Simulation summary

Compound & Symmetry & System & Functional & Volume per atom [Å3/atom] & experimental value \\
\hline
monoclinic GaAl5P4Sb2 & Cm & - & DFT-LDA & 22.4 & - \\
tetragonal WOBr4 & I4 & biaxial ε_∥ = -2.25%, (001) plane & rev-vdW-DF2 & 25.2 & - \\
ZrHf3Si3Ge & Pm & - & vdW-DF-cx & 17.3 & - \\
cubic RbKCu2H4 & F-43m & - & HSE06 hybrid DFT & 14.6 & - \\
MoTlOCl4 & C2 & - & rev-vdW-DF2 & 23.7 & - \\
tetragonal Ag5F4I & I4/m & - & DFT (PBEsol) & 16.7 & - \\
chalcopyrite MgSiAs2 & - & biaxial ε_∥ = -4.5%, (100) plane & SCAN & 22.1 & - \\
hexagonal Y3AuIn5 & P-62m & - & HSE06 hybrid DFT & 24.6 & - \\
monoclinic BiP & C2/m & under an applied pressure of 0.5 GPa & r2SCAN meta-GGA & 29.4 & - \\
La2Ir3CuGa4 & P-4m2 & -1% biaxial strain in the (110) plane & DFT (PBEsol) & 18.4 & - \\
hexagonal ScHfN & P-6m2 & - & DFT (PBEsol) & 15.0 & - \\
monoclinic SnGe5SeTe5 & Cm & ε_[001] = -3%, uniaxial & r2SCAN meta-GGA & 28.1 & - \\
orthorhombic BaSrMg2Ag2 & Cmcm & - & PET-MAD-S 1.6 (machine-learned potential) & 29.7 & - \\
trigonal Hf3S5Te & P3m1 & - & rev-vdW-DF2 & 23.2 & - \\
triclinic ordered Zn0.5Mg0.5Se & P1 & - & DFT (PBEsol) & 24.3 & - \\
laitakarite (Bi4Se3) & - & ε_[0001] = -2.4%, uniaxial & GFN1-xTB (tight binding) & 27.3 & unstrained Bi4Se3 (R-3m): volume 30.08 Å³/atom (diffraction) \\
monoclinic FeIr2 & P21/m & - & DFT (PBEsol) & 13.1 & - \\
monoclinic Ga4N2PSb & Cm & - & rev-vdW-DF2 & 17.8 & - \\
monoclinic CdSbO2F & P21/m & - & r2SCAN+D3(BJ) & 15.3 & - \\
orthorhombic FeCoNi6B4 & Amm2 & - & DFT (PBEsol) & 8.5 & - \\
trigonal Ni2Pd4Cu3Sn3 & P3m1 & - & PET-OMat-S (machine-learned potential) & 15.1 & - \\
tetragonal Mo5Ni4 & I4/mmm & ε_[110] = -2%, uniaxial & PET-OMat-S (machine-learned potential) & 13.4 & - \\
Zr5SSe9 & P3m1 & - & r2SCAN+D3(BJ) & 25.2 & - \\
trigonal CaRhO6Br & P312 & - & MACE-MPA-0+D3(BJ) (machine-learned potential) & 12.9 & - \\
rhombohedral Bi3SbSeTe5 & R3m & under an applied pressure of 2 GPa & DFT-LDA & 30.3 & - \\
rhombohedral Ti2CoCuAl4 & R-3m & biaxial ε_∥ = -0.5%, (11-20) plane & DFT (PBEsol) & 13.8 & - \\
orthorhombic CBr4N2S3 & Pna21 & under an applied pressure of 2 GPa & PET-OMAD-S+D3(BJ) (machine-learned potential) & 19.5 & - \\
NbPtSi & Imma & - & MACE-MPA-0 (machine-learned potential) & 14.9 & NbPtSi (Pnma): volume 15.00 Å³/atom (diffraction) \\
trigonal HgCd7S6Se2 & P3m1 & - & PET-OMat-S (machine-learned potential) & 27.2 & - \\
orthorhombic IrB & Cmcm & biaxial ε_∥ = +3%, (010) plane & MACE-MPA-0 (machine-learned potential) & 11.5 & - \\
rhombohedral Ni3InSnS2 & R-3m & biaxial ε_∥ = +1.5%, (0001) plane & HSE06 hybrid DFT & 16.4 & - \\
BaOsF6 & R-3m & - & r2SCAN meta-GGA & 14.8 & - \\